First-principles data

Within DFT (PBEsol), Al2GaScLu4O12 in R3, no. 146 (-1.2% uniaxial strain parallel to [1-100]) is found to have a mean transverse strain of 0.420 %.

Within HSE06@PBE, Mg2ZnO3 in P-3m1 (+1.6% uniaxial strain along [1-100]) is found to have a computed smallest direct gap of 5.021 eV.

tetragonal BaTiO3 in P4mm (-1% uniaxial strain along [100]) was studied in rigid-ion Morse (force field) (remark: doubtful), where its lowest optical phonon at the zone centre (negative if imaginary) equals 192.3 cm⁻¹.

Within DFT (LDA), Ba3PbTa2O9 in P-3m1 is found to have a mean electron mass of 1.26 m_e.

Within DFT (PBE), ZnCd2S2Se in Imm2, no. 44 (-0.8% biaxial strain parallel to (010)) is found to have an energy relative to the unstrained cell of 1.119 meV/atom and a mean in-plane stress, positive in tension of -0.736 GPa.

dhcp aluminum in P6_3/mmc, no. 194 was studied in DFT (PBEsol), where its density of states within about 0.2 eV of the Fermi level equals 0.405 states/eV per atom.

Experiment gives NbN (hexagonal epsilon-NbN, P63/mmc) a bulk modulus of 373.3 GPa (ceramic, 300 K, ultrasonic interferometry). δ′-niobium nitride in P6_3/mmc, no. 194 was studied in DFT (PBEsol), where its bulk modulus equals 342 GPa.

When unstrained CoMnSi (Pnma) is measured, the ordered moment is 2.6 μB (for Mn, 4.2 K, neutron diffraction). hexagonal CoMnSi (at the lattice parameters of MnCoGe) was studied in optB86b-vdW, where its density of states within about 0.2 eV of the Fermi level equals 0.847 states/eV per atom, its spin polarisation near the Fermi level equals -15.23 % and its largest spin moment on one atom equals 2.405 μB.

Within SevenNet-l3i5 (machine-learned potential), Bi3AlO6 in R3 is found to have an elastic constant C44 of 23.69 GPa, a Poisson's ratio (Hill average) of 0.424, a longitudinal speed of sound in a polycrystal of 3.631 km/s, a transverse speed of sound in a polycrystal of 1.316 km/s and an elastic Debye temperature of 182.6 K.

Ga4TeSe2S in R3m, no. 160 (-2.25% uniaxial strain parallel to [11-20]) was studied in PBE+D3(BJ), where its mean transverse strain equals 0.525 %.

Within r2SCAN+D3(BJ), S (sulfur) in P3_221, no. 154 (-0.75% biaxial strain parallel to (0001)) is found to have a mean electron mass of 0.61 m_e.

ZnHg2S3 in C2, no. 5 (at the lattice parameters of Hg2ZnSe3) was studied in HSE06@PBE, where its computed band gap equals 2.12 eV.

monoclinic TaBiBa2O6 (-1.5% biaxial strain parallel to (100)) was studied in DFT (PBEsol), where its energy relative to the unstrained cell equals 6.856 meV/atom and its mean in-plane stress, positive in tension equals -4.553 GPa.

Ba2SbI in P4/mmm, no. 123 ((001) plane strained biaxially by +2.4%, remaining dimensions unchanged) was studied in PET-OMAD-S (machine-learned potential) (remark: without LO-TO splitting), where its top optical phonon equals 109 cm-1.

HfSrSb2Te2 in P4mm, no. 99 was studied in DFT (r2SCAN), where its volume equals 28.6 Å³/atom.

Within DFT (PBEsol), GeSn2N4 in Pm (remark: doubtful) is found to have a hole mass (harmonic mean over directions) of 1.977 m_e.

CuCo2Hf in P3m1, no. 156 was studied in DFT (PBE), where its density of states within about 0.2 eV of the Fermi level equals 0.882 states/eV per atom, its mean Fermi velocity equals 2.798 10⁵ m/s, its spin polarisation near the Fermi level equals -42.16 % and its largest spin moment on one atom equals 1.751 μB.

Sn2CGe in P-4m2 was studied in revPBE, where its density of states within about 0.2 eV of the Fermi level equals 0.165 states/eV per atom and its mean Fermi velocity equals 3.795 10⁵ m/s.

When Ta (P-421m) is measured, the volume is 18.34 Å³/atom (diffraction). Within DFT (LDA), omega-Ta in P6/mmm is found to have a volume of 17.6 Å³/atom.

ZrNCl (zirconium nitride chloride) in R-3m, no. 166 (P = 4.5 GPa) was studied in PBE+D3(BJ), where its static permittivity equals 12.6.

Zr2PbSrO6 in Pmm2, no. 25 (at the lattice parameters of BaPbZr2O6) was studied in HSE06@PBE, where its computed band gap equals 4.63 eV.

Within EAM (force field), Al3CuAg in R3m, no. 160 is found to have an elastic constant C44 of 31.06 GPa, a Poisson's ratio (Hill average) of 0.351, a longitudinal speed of sound in a polycrystal of 5.253 km/s, a transverse speed of sound in a polycrystal of 2.516 km/s and an elastic Debye temperature of 335.4 K.

CdZn4MgO6 in P3m1, no. 156 was studied in DFT (PBE), where its lattice constant a equals 3.329 Å, its lattice constant c equals 16.24 Å, its density equals 5.265 g/cm³ and its mean distance to the nearest neighbour equals 2.009 Å.

Within DFT (LDA), In3BN4 in Cmc2_1, no. 36 is found to have a computed band gap of 0.45 eV.

TiLa2PbO6 in R32, no. 155 (P = 6 GPa) was studied in DFT (LDA) (remark: doubtful), where its mean electron mass equals 2.95 m_e.

Within DFT (PBEsol), Sn2CuAu in P-3m1, no. 164 is found to have an energy of formation of -0.16 eV/atom.

Within DFT (PBEsol), TiHfSr2O6 in I4/m, no. 87 is found to have a lowest optical phonon at the zone centre (negative if imaginary) of -28.21 cm⁻¹.

Within DFT (LDA), Ni2AuPtSi2 in P3m1, no. 156 (-1% biaxial strain parallel to (0001)) is found to have a volume of 13.4 Å³/atom.

W3Mo4 in R3m (+0.75% uniaxial strain along [0001]) was studied in DFT (PBEsol), where its density of states within about 0.2 eV of the Fermi level equals 0.538 states/eV per atom, its energy relative to the unstrained cell equals 0.753 meV/atom and its uniaxial stress, positive in tension equals 2.312 GPa.

Within PET-OMat-S (machine-learned potential), TlGeI3 in R3m is found to have an energy of formation of -0.56 eV/atom.

Within DFT (LDA), NiMo in P4/mmm, no. 123 is found to have a density of states within about 0.2 eV of the Fermi level of 1.107 states/eV per atom, a mean Fermi velocity of 3.928 10⁵ m/s, a Drude plasma energy (mean over directions) of 7.171 eV, a Drude plasma energy (in the basal plane) of 7.677 eV, a Drude plasma energy (along c) of 6.032 eV and a resistivity times mean free path, ρλ (mean over directions) of 5.266 10⁻¹⁶ Ω m².

Within DFT (PBE), W4N3 in I4/mmm, no. 139 (remark: doubtful: it includes the strain energy of another functional's geometry) is found to have an energy of formation of 0.08 eV/atom.